DFT results

CsYMnCl6 (cesium yttrium manganese chloride) (P-31m)
functional: hybrid DFT (HSE06)
net magnetization: 0.6 μB/atom

TiAu6Ag (C2/m)
functional: DFT (r2SCAN)
mean density of states in a window of roughly ±0.2 eV centred on EF: 0.473 states/eV per atom

VMo8 intermetallic (I4/mmm), under biaxial strain of +2.4% in the (001) plane, other dimensions fixed
functional: DFT (r2SCAN)
mean density of states in a window of roughly ±0.2 eV centred on EF: 0.537 states/eV per atom
elastic strain energy: 33.15 meV atom⁻¹
mean biaxial stress (tension positive): 13.57 GPa

α-elemental nitrogen (Pa-3)
functional: HSE06+D3
remark: doubtful: two programs disagree under rev-vdW-DF2
unit-cell parameter a: 5.543 angstrom
measured: a = 5.661 Å (α, below -237.6 °C)

ScPd2Al3 intermetallic (P6/mmm)
functional: PET-OMat-S (machine-learned potential)
incompressibility: 117 GPa

SnH8 (tin hydride) (I-4m2), at 1 gigapascals
functional: r2SCAN+D3(BJ)
me*: 0.49 mₑ

Ge2MnTe4 (R-3m), +1.5% biaxial strain in the (0001) plane, other dimensions held
functional: r2SCAN+rVV10
net magnetization: 0.5 μB/atom

Mn2PtNiN (manganese platinum nickel nitride) (P4/mmm), at 10 gigapascals
functional: SevenNet-0 (machine-learned potential)
atomic volume: 11 Å³/atom

Rb3ReO4 (rubidium rhenium oxide) (Imm2), +2.4% axial strain along [001] at fixed cross-section
functional: r2SCAN0
calculated E_gap: 4.0 eV

UCaO4 (R-3m)
functional: hybrid DFT (HSE06)
calculated E_gap: 3.8 eV

L10 CoPt (P4/mmm), sheared by +3.38% between the [100] and [001] axes
functional: DFT (LDA)
net magnetization: 1.0 μB/atom
measured: unstrained CoPt (P4/mmm): net moment = 1.2 μB/atom

BeZnSe2 (beryllium zinc selenide) (Cm), -0.8% [010] uniaxial strain
functional: DFT (r2SCAN)
me*: 0.19 mₑ

IrPd7 intermetallic (Fm-3m)
functional: SevenNet-l3i5 (machine-learned potential)
Hill shear modulus: 60.41 GPa
VRH Young's modulus: 163.7 GPa
stiffness matrix element C11: 233.0 GPa
stiffness matrix element C12: 165.8 GPa
stiffness matrix element C44: 89.42 GPa
VRH Poisson's ratio: 0.355

AlB4N3P2 (R3m)
functional: revTPSS
remark: doubtful: the gap is so narrow that the bands may be inverted
mh* (harmonic average over directions): 0.388 mₑ

RuAlO4 (ruthenium aluminum oxide) (P2_1/c)
functional: DFT-PBEsol
net magnetization: 0.1 μB/atom

Ir3CuAl6 intermetallic (P3m1), lattice fixed to that of Ni3CuAl6
functional: DFT (LDA)
calculated E_gap: 0.0 eV